With evGW0@PBEsol, we obtain for BeMgCdSSe₂ (Pmm2) (1/1 superlattice) a calculated E_gap of 2.9 eV.
With SevenNet-0 (machine-learned potential), we obtain for Hf4MnFeIr2 (P4/mmm) (1 + 1 superlattice) a B0 of 168 GPa.
With r2SCAN+D3(BJ), we obtain for ZrVTe₄ (P-3m1) (2/2 superlattice) a mean atomic volume of 28 Å^3/atom.
Calculations on Sr₂Pt₆BC (P4mm) (1/1 superlattice) with PET-OMAD-S (machine-learned potential) yield an isotropic shear modulus μ (Hill approximation) of 55.12 GPa, a Young's modulus (Voigt–Reuss–Hill average) of 148.7 GPa, a C11 of 222.7 GPa, a C12 of 146.5 GPa, a C13 of 125.1 GPa and a C33 of 237.8 GPa.
Calculations on Al₂SeSBrCl (Pm) (2/2 superlattice) with evGW0@r2SCAN yield a calculated E_gap of 4.6 eV.
Calculations on MoCr₅ (Cmmm) with BEEF-vdW yield a calculated E_gap of 0.0 eV.
Calculations on 1T-NbTe₂ with rev-vdW-DF2 yield a cell length a of 3.672 Å, a c-axis lattice parameter of 6.798 Å, a mass density of 7.282 g cm⁻³, an avg. NN distance rNN of 2.805 Å and a Nb–neighbour distance averaged over the 6 closest atoms of 2.805 Å. When NbTe2 (P-3m1) is measured, a = 3.66 Å (nanostructure). When NbTe2 (hexagonal) is measured, the density is 7.62 g/cm³.
With HSE, we obtain for GdYIn₂Al₄ (P4/mmm) (2/2 superlattice) a total magnetic moment per atom of 0.9 Bohr magnetons per atom.
With OFR2, we obtain for TaNbV₄ (F-43m) a mean atomic volume of 15 Å^3/atom.
With HSE12s, we obtain for CaIrPtSi₂ (P4/nmm) a calculated E_gap of 0.0 eV.
Calculations on TiNbCu₄Al₂ (P4/mmm) (1/1 superlattice) with SCAN yield a calculated E_gap of 0.0 eV.
With r²SCAN, we obtain for Eu₂Ir₃Pt (R-3m) an E_f of -0.7 eV/atom.
With MACE-MPA-0 (machine-learned potential), we obtain for Y4CdAuZn2 (P2/m) (2 + 2 superlattice) an isotropic shear modulus μ (Hill approximation) of 29.47 GPa, a Young's modulus (Voigt–Reuss–Hill average) of 76.07 GPa, an isotropic Poisson ratio (VRH) of 0.291, a longitudinal sound velocity vl (polycrystalline) of 3.807 km s⁻¹, a S-wave velocity of the polycrystalline material of 2.068 km s⁻¹ and a Debye temperature from elastic wave velocities of 238.2 K.
With GGA-PBEsol, we obtain for MgSnSbAs (Cc) (remark: doubtful: the gap is so narrow that the bands may be inverted) a directionally averaged hole effective mass (harmonic mean) of 0.070 m_e.
With PET-OMat-S (machine-learned potential), we obtain for TaCoMo (Imma) (1/1 superlattice) an isotropic shear modulus μ (Hill approximation) of 77.74 GPa, a Young's modulus (Voigt–Reuss–Hill average) of 207.9 GPa, a Γ-point frequency of the computational cell's topmost phonon branch of 322.1 cm^-1, an isotropic Poisson ratio (VRH) of 0.337, a longitudinal sound velocity vl (polycrystalline) of 5.036 km s⁻¹ and a S-wave velocity of the polycrystalline material of 2.495 km s⁻¹.
With r2SCAN-L, we obtain for Sr₂CdSi (Amm2) an E_f of -0.3 eV/atom.
Calculations on delafossite CuCoO₂ with WC (remark: doubtful: it includes the strain energy of another functional's geometry) yield an E_f of -0.9 eV/atom.
With GGA-PBEsol, we obtain for Mo2B3 (Cmcm) a mass density of 8.052 g cm⁻³, an avg. NN distance rNN of 2.001 Å, a cell length a of 3.178 Å, a unit-cell edge length b of 19.04 Å, a c-axis lattice parameter of 3.059 Å and a Mo–neighbour distance averaged over the 7 closest atoms of 2.340 Å.
Calculations on TiNbAl₂ (P4/mmm) (3/3 superlattice) with BEEF-vdW yield an E_f of -0.4 eV/atom.
Calculations on Sc₄Mn₂Fe₂Si₃Ge (Pm) (2/2 superlattice) with r²SCAN yield a near-Fermi-level density of states (DOS, window half-width ≈ 0.4 eV) of 0.643 states/eV per atom, a spin polarization near EF of -17.11 % and a highest spin moment of any atom of 3.526 Bohr magnetons.
With r²SCAN, we obtain for Sr2MnZnO2SeS (P3m1) (1 + 1 superlattice) a total magnetic moment per atom of 0.6 Bohr magnetons per atom.
Calculations on LaRhBC (P4/nmm) with HSE yield a calculated E_gap of 0.0 eV.
With MACE-MPA-0 (machine-learned potential), we obtain for TaTiSi₂ (Pmc2₁) (2/2 superlattice) an isotropic shear modulus μ (Hill approximation) of 94.53 GPa, a Young's modulus (Voigt–Reuss–Hill average) of 238.1 GPa, a Γ-point frequency of the computational cell's topmost phonon branch of 412.1 cm^-1, an isotropic Poisson ratio (VRH) of 0.259, a longitudinal sound velocity vl (polycrystalline) of 6.070 km s⁻¹ and a S-wave velocity of the polycrystalline material of 3.460 km s⁻¹.
Calculations on W3Ge (Pm-3n) with GGA-PBEsol yield a near-Fermi-level density of states (DOS, window half-width ≈ 0.4 eV) of 0.464 states/eV per atom.
With GGA-PBEsol, we obtain for Sc₂HfZrN₄ (P4/mmm) (1/1 superlattice) an E_f of -2.1 eV/atom.
With TPSS, we obtain for Hf₆GeBi₂ (P-6) a near-Fermi-level density of states (DOS, window half-width ≈ 0.4 eV) of 0.672 states/eV per atom.
With GGA-PBEsol, we obtain for L12 CrPt₃ (Pm-3m) a mean atomic volume of 14 Å^3/atom. As measured, it has a volume of 14.52 Å³/atom (diffraction).
With PET-OMat-S (machine-learned potential), we obtain for TiSnS₄ (P222₁) (2/2 superlattice) a mean atomic volume of 29 Å^3/atom.
Calculations on Cu₄SnGeS₆ (P1) (1/1 superlattice) with PET-OMat-S+D3(BJ) (machine-learned potential) yield a Debye temperature from elastic wave velocities of 301.6 K.
With HSE, we obtain for YScN₂ (P4/mmm) (3/3 superlattice) a mean atomic volume of 13 Å^3/atom.
With r²SCAN, we obtain for CoFeAl4 (P4/mmm) (remark: doubtful) a mean atomic volume of 13 Å^3/atom.
Calculations on Fe₂PtPdGe₂ (P4mm) with PET-OMat-S (machine-learned potential) yield a C11 of 175.0 GPa, a C12 of 133.1 GPa, a C13 of 110.9 GPa, a C33 of 243.0 GPa, a C44 of -9.19 GPa and a Γ-point frequency of the computational cell's topmost phonon branch of 265.4 cm^-1.